{"formula": "BiSbTe3", "sg": "R3m", "case": "+1.5% shear strain between [11-20] and [1-100]", "xc": "PBE+D3(BJ)", "remark": "doubtful: the gap is so narrow that the bands may be crossed or inverted", "calculated lowest direct band-gap energy E_dir [eV]": 0.081}
{"formula": "ordered SnS0.5SeTe0.5", "sg": "P3m1", "case": "at 4 GPa", "xc": "r2SCAN+D3(BJ)-ATM+SOC", "average DOS within approximately ±0.2 eV of the Fermi level [states/eV per atom]": 0.455}
{"formula": "Mg2Cu", "sg": "P6222", "xc": "DFT-PBE", "average DOS within approximately ±0.4 eV of the Fermi level [states/eV per atom]": 0.320}
{"formula": "AuZr2", "sg": "I4/mmm", "xc": "DFT (LDA)", "a-axis lattice constant [Å]": 3.246, "length of lattice vector c [Å]": 11.43, "ρ [g cm⁻³]": 10.47, "avg. NN distance rNN [Å]": 2.932, "observed": "a = 3.28, c = 11.6 Å (C11b)"}
{"formula": "CoPd2Ni", "sg": "P2/m", "xc": "DFT-PBE", "average DOS within approximately ±0.2 eV of the Fermi level [states/eV per atom]": 1.322, "average band velocity magnitude at EF [10⁵ m/s]": 2.512, "degree of spin polarisation around EF [%]": -76.95, "highest spin magnetic moment among all atomic sites [μ_B]": 1.943}
{"formula": "calcite-type FeBO3", "sg": "R-3c", "xc": "DFT-PBE", "remark": "not the ground state", "atomic volume [Å^3/atom]": 9.3, "observed": "volume = 8.95 Å³/atom (diffraction)"}
{"formula": "stannic bromide", "sg": "P2_1/c", "case": "+1.5% shear strain between [010] and [001]", "xc": "HSE06@PBE", "calculated energy gap [eV]": 3.69}
{"formula": "InBNP", "sg": "Pmm2", "xc": "PET-OMat-S (machine-learned potential)", "remark": "doubtful: it includes the strain energy of another functional's geometry", "ΔEf [eV per atom]": 0.59}
{"formula": "Li2BiSbS4", "sg": "Pmma", "case": "at 1.5 GPa", "xc": "DFT-PBE", "atomic volume [Å^3/atom]": 20.6}
{"formula": "ordered AlP0.8As0.2", "sg": "I-4", "case": "on the lattice of Al5P4Sb", "xc": "DFT-PBEsol", "avg. NN distance rNN [Å]": 2.415, "mean As-site bond distance (CN = 4) [Å]": 2.485}
{"formula": "ordered AlP0.6As0.4", "sg": "Imm2", "xc": "GFN1-xTB (tight binding)", "bulk modulus B0 [GPa]": 69}
{"formula": "ordered Cs0.5K0.5Fe2As2", "sg": "Cmmm", "case": "-1.5% uniaxial strain along [100]", "xc": "DFT-PBE", "average DOS within approximately ±0.2 eV of the Fermi level [states/eV per atom]": 0.791, "degree of spin polarisation around EF [%]": -63.57, "highest spin magnetic moment among all atomic sites [μ_B]": 0.960, "total energy per atom referenced to zero strain [meV/atom]": 1.224, "axial stress under uniaxial loading (tensile positive) [GPa]": -1.174}
{"formula": "VSiCSn", "sg": "Pmm2", "xc": "PET-OMat-S (machine-learned potential)", "remark": "not the ground state", "ΔEf [eV per atom]": 0.61}
{"formula": "IrCoAl2", "sg": "P4/mmm", "case": "+2.4% uniaxial strain along [001]", "xc": "DFT-PBEsol", "magnetization M [μB per atom]": 0.04}
{"formula": "orthorhombic SiS2", "sg": "Ibam", "xc": "optB88-vdW", "ΔEf [eV per atom]": -0.78, "observed": "formation enthalpy = -250 kJ/mol (298 K, thermochemical tables)"}
{"formula": "CdGePAs", "sg": "R3m", "case": "-2% uniaxial strain along [0001]", "xc": "DFT-PBEsol", "average transverse strain [%]": 0.645}
{"formula": "Pb2MnMoO6", "sg": "C2/m", "xc": "PBE+U", "magnetization M [μB per atom]": 0.00}
{"formula": "zinc metasilicate", "sg": "C2/m", "xc": "PBE+D3(BJ)", "ΔEf [eV per atom]": -2.21, "observed": "ZnSiO3 (phase not stated): formation enthalpy = -1232 kJ/mol, or -2.554 eV/atom (298 K)"}
{"formula": "AgTaO3", "sg": "R3c", "xc": "DFT-PBEsol", "ρ [g cm⁻³]": 9.350, "avg. NN distance rNN [Å]": 2.056, "a-axis lattice constant [Å]": 5.478, "length of lattice vector c [Å]": 13.81, "mean Ag-site bond distance (CN = 6) [Å]": 2.587, "observed": "a = 5.528, c = 13.716 Å (diffraction); AgTaO3 (perovskite type): density = 9.244 g/cm³ (X-ray cell volume)"}
{"formula": "MnCdSeTe", "sg": "P3m1", "xc": "revTPSS", "average DOS within approximately ±0.2 eV of the Fermi level [states/eV per atom]": 0.167, "average band velocity magnitude at EF [10⁵ m/s]": 3.005, "degree of spin polarisation around EF [%]": 11.08, "highest spin magnetic moment among all atomic sites [μ_B]": 4.251}
{"formula": "ordered IrGe0.125Si0.875", "sg": "Cm", "case": "on the lattice of Ni8GeSi7", "xc": "DFT (LDA)", "calculated energy gap [eV]": 0.00}
{"formula": "ordered Ti0.5Zr0.5O2", "sg": "Cmmm", "xc": "DFT-PBE", "remark": "doubtful", "electron effective mass m* [m0]": 0.92}
{"formula": "aluminium antimonide", "sg": "P-6m2", "xc": "DFT-PBE", "ΔEf [eV per atom]": 0.27, "observed": "AlSb (F-43m): formation enthalpy = -50.2 kJ/mol"}
{"formula": "rock-salt SrS", "sg": "Fm-3m", "case": "+3.6% biaxial strain in the (110) plane, other dimensions held", "xc": "DFT-PBEsol", "total energy per atom referenced to zero strain [meV/atom]": 23.52, "average of the two in-plane principal stresses (tension taken as positive) [GPa]": 3.914}